First-principles data

With HSE06@PBE, we obtain for rock-salt YN (Fm-3m, #225) a calculated E_g of 1.26 eV. When it is measured, the band gap is 1.5 eV.
Calculations on ordered Ga0.5In0.5N (R-3m, #166) with DFT-LDA yield a calculated E_g of 0.35 eV. In experiments on Ga0.5In0.5N (alloy, wurtzite, P63mc), the band gap is 1.75 eV (film, 295 K, optical absorption).
Calculations on an Al2 Si2 Sr1(10-11) slab (P-3m1, #164) (6.5 Å film) with DFT (PBEsol) yield a calculated E_g of 0.00 eV.
Calculations on an isolated sheet of 2H-SnS2 (P-3m1, #164) (1 layer) with HSE06@PBE yield a calculated E_g of 2.37 eV. Experimentally, SnS2 (P-3m1) has a band gap of 2.27 eV (monolayer).
With DFT (PBE), we obtain for an isolated sheet of ordered Cd0.5Zn0.5Cl2 a calculated E_g of 4.02 eV.
With DFT (PBEsol), we obtain for an O5 Ta2(100) slab (Pmmn, #59) (7.7 Å film) a calculated E_g of 2.56 eV. In the lab, bulk O5 Ta2 (phase not stated) shows a band gap of 3.9 eV.
Calculations on an isolated sheet of Bi2 Ge1 Te4 (R-3m, #166) (1 layer) with PW91 yield a calculated E_g of 1.01 eV. As measured, bulk Bi2 Ge1 Te4 (R-3m) has a band gap of 0.18 eV.
Calculations on a fluorite-type CoSi2(311) slab (Fm-3m, #225) (8.0 Å film) with DFT (PBEsol) yield a calculated E_g of 0.00 eV.
With SCAN, we obtain for an Al1 As3 Ga2(11-20) slab (P3m1, #156) (8.1 Å film) a calculated E_g of 1.34 eV.
With DFT (PBEsol), we obtain for Al3InSb3N (R3m) a calculated E_g of 0.00 eV.
With r2SCAN meta-GGA, we obtain for AlInP2 (P-4m2) a calculated E_g of 1.95 eV. When Al0.5In0.5P (alloy, F-43m) is measured, the smallest direct gap is 2.69 eV (film, 5 K).
Calculations on an O2 Zr1(100) slab (P42/nmc, #137) (3.6 Å film) with HSE06@PBE yield a calculated E_g of 5.42 eV. Experimentally, bulk O2 Zr1 (tetragonal, P42/nmc) has a band gap of 5.8 eV.
With DFT (PBE), we obtain for Ge1 Sc2 Te4 (I-4m2, #119) (remark: doubtful: the gap is so narrow that the bands may be crossed or inverted) a calculated E_g of 0.13 eV.
Calculations on Cr1 Ge1 Te3 (R-3, #148) with DFT (PBEsol) yield a calculated E_g of 0.00 eV. In the lab, it shows a band gap of 0.6 eV (indirect, approximate).
Calculations on a Ge2 Se1 Sn1 Te2(010) slab (Cm, #8) (8.3 Å film) with PW91 yield a calculated E_g of 0.62 eV.
With r2SCAN+rVV10, we obtain for ZnRh2O4 spinel a calculated E_g of 1.34 eV. In experiments on it, the band gap is 2.1 eV (normal spinel, approximate; ligand-field gap).